Computed values

PbSnIr2O6 (space group #176) by hybrid DFT (HSE06) → formation energy from the elements -1.00 eV atom⁻¹
ThHf2O6 (space group #12) by PBE0 → formation energy from the elements -3.74 eV atom⁻¹
orthorhombic ZnSb (space group Pbca) by hybrid DFT (HSE06) → formation energy from the elements -0.10 eV atom⁻¹ [lab value: formation enthalpy -15.8 kJ/mol (298 K, drop solution calorimetry in liquid tin)]
Zr8ON7 (space group #225) by DFT (r2SCAN) → formation energy from the elements -2.03 eV atom⁻¹
AgMgBe2AlTe5 (space group P1) by r²SCAN+rVV10 → formation energy from the elements -0.52 eV atom⁻¹
MgIn2P12N22 (space group #6) by hybrid DFT (HSE06) → formation energy from the elements -0.42 eV atom⁻¹
rock-salt magnesium selenide (space group #225) by r²SCAN+rVV10 → formation energy from the elements -1.47 eV atom⁻¹ [lab value: formation enthalpy -272.3 kJ/mol (rocksalt, 298 K)]
BeSe (beryllium selenide) (space group #186) by r²SCAN+rVV10 → formation energy from the elements -0.94 eV atom⁻¹
Ca2La(O2)2F3 (space group #63) by DFT (r2SCAN) → formation energy from the elements -3.09 eV atom⁻¹
FrLuO2 (space group #61) by r²SCAN+rVV10 → formation energy from the elements -2.86 eV atom⁻¹
Ba2OSe (space group #152) by r²SCAN+rVV10 → formation energy from the elements -2.50 eV atom⁻¹
CsSrAsSe4 (space group #19) by r²SCAN+rVV10 → formation energy from the elements -1.08 eV atom⁻¹